Formula & Space group & Case & Functional & Remark & Result & measured \\
\hline
Y$_7$In$_3$N$_2$ & Cmmm, orthorhombic & - & r2SCAN & - & crystallographic density D$_x$ 5.93 g/cm^3; E$_{hull}$ (compound itself excluded from the hull) 39 meV atom⁻¹; cohesive energy (E$_{coh}$) 4.85 eV atom⁻¹; total density of states (TDOS) at E$_F$ 0.39 per eV per atom & - \\
Ti$_2$TaMo$_2$ & R$\bar{3}$m, rhombohedral & (11$\bar{2}$0) surface & r2SCAN & on (11−20), O next to Ti, H to Ta and Ti & energy barrier for H$_2$O dissociation from the molecularly adsorbed state (r²SCAN) 0.07 eV; transition-state (TS) energy for H$_2$O splitting at the r2SCAN level -0.739 eV & - \\
LiRu$_3$Al$_4$ & Pmmm, orthorhombic & (112) surface & LDA & - & E$_{vac}$ − E$_F$ 4.6 eV & - \\
Ni$_2$Pt$_3$ & I4/mmm, tetragonal & - & r2SCAN & - & crystallographic density D$_x$ 17.19 g/cm^3; E$_{hull}$ (compound itself excluded from the hull) 3 meV atom⁻¹; cohesive energy (E$_{coh}$) 5.39 eV atom⁻¹; total density of states (TDOS) at E$_F$ 0.89 per eV per atom & - \\
MgZrO3 & R-3 & face: (1 1 0) & a search for surface states (r2SCAN) & may differ on a face or cut of like energy & theoretical surface bandgap E$_g$ 3.95 eV & - \\
CaPr$_7$Nb$_8$O$_{32}$ & C2, monoclinic & - & r2SCAN & - & crystallographic density D$_x$ 5.81 g/cm^3; E$_{hull}$ (compound itself excluded from the hull) 28 meV atom⁻¹ & - \\
Cu$_{16}$Zn$_8$HfSi$_7$S$_{32}$ & Cm, monoclinic & - & r2SCANh & - & theoretical E$_{gap}$ 2.5 eV & - \\
r-BS & - & - & HSE06+D3 & - & formation energy from the elements -0.5 eV atom⁻¹ & - \\
TaMo$_2$O$_6$ & P4$_2$/mnm, tetragonal & NSP calculation & HSE06 & - & average volume per atom 11 A^3/atom & - \\
GeAs$_2$Se$_4$ & Cm, monoclinic & - & rev-vdW-DF2 & - & crystallographic density D$_x$ 5.56 g/cm^3; E$_{hull}$ (compound itself excluded from the hull) 6 meV atom⁻¹ & - \\
CsMo2TcS3 & P21/m & - & r2SCAN & - & formation energy from the elements -0.9 eV atom⁻¹ & - \\
chalcopyrite CuInSe$_2$ & I$\bar{4}$2d, tetragonal & (110) surface & r2SCAN+rVV10 & - & semilocal ionization energy 5.04 eV; electron affinity (semilocal DFT) 4.88 eV & CuInSe2 (chalcopyrite, I-42d): electron affinity = 4.58 eV (300 K); CuInSe2 (I-42d): ionisation energy = 5.65 eV (single crystal, (011) face, photoelectron spectroscopy) \\